First-principles data

YLuO3 in P3m1 / r²SCAN / calculated Eg: 4.85 eV
HfZrS4 in P-4m2, no. 115 / GGA-PBE (remark: without LO-TO splitting) / highest phonon wavenumber at q = 0 (without LO–TO splitting): 372 cm-1
ZrTeS5 in Amm2, no. 38 / MACE-MPA-0 (machine-learned potential) (remark: without LO-TO splitting) / highest phonon wavenumber at q = 0 (without LO–TO splitting): 469 cm-1
Ba2Fe4S3Se3 in Amm2, no. 38 / GGA-PBEsol (remark: doubtful) / lattice parameter a: 5.228 angstrom / b lattice parameter: 8.771 angstrom / lattice constant c: 10.63 angstrom / crystallographic density Dx: 5.660 g cm⁻³ / mean nearest-neighbor separation: 2.361 angstrom / shortest S–neighbor distance in the first coordination shell: 2.147 angstrom
Li2DyIn in Fm-3m, no. 225 / GGA-PBE (remark: doubtful) / electronic DOS in a window of about ±0.2 eV centered on the Fermi energy: 4.210 states/eV per atom / average vF: 0.353 10⁵ m/s
TaAs in I41md, no. 109, (001) biaxial strain, ε = -1% / GGA-PBE (remark: without LO-TO splitting) / highest phonon wavenumber at q = 0 (without LO–TO splitting): 252 cm-1; vs lab value: TaAs (I41md): highest zone-centre phonon = 261 cm⁻¹ (at room temperature, by polarised Raman scattering, on a single crystal)
MoAg in Cmmm, no. 65, (100) biaxial strain, ε = +2% / MACE-MPA-0 (machine-learned potential) (remark: without LO-TO splitting) / highest phonon wavenumber at q = 0 (without LO–TO splitting): 164 cm-1
SnGeO4 in I-4m2, no. 119, [001] axis strained uniaxially by +1.2% / r²SCAN / E(ε) − E(0): 0.784 meV/atom / uniaxial stress (+ tensile, − compressive): 1.958 GPa
rock salt VC in Fm-3m, no. 225, under 12 GPa pressure / GGA-PBE (remark: without LO-TO splitting) / highest phonon wavenumber at q = 0 (without LO–TO splitting): 581 cm-1
Sc3GaAl2N6 in Cm, no. 8, sheared by +2.25% between the [100] and [001] axes / GGA-PBEsol / mean nearest-neighbor separation: 1.957 angstrom / shortest Sc–neighbor distance in the first coordination shell: 2.030 angstrom / maximum first-shell bond length around scandium: 2.164 angstrom
ZnSnPAs in I212121, no. 24, (001) biaxial strain, ε = -3% / PBE+D3 / calculated direct band gap: 0.193 eV
PtPdSi2 in Pmn21, +2.4% uniaxial strain along [100] / r²SCAN / electronic DOS in a window of about ±0.2 eV centered on the Fermi energy: 0.209 states/eV per atom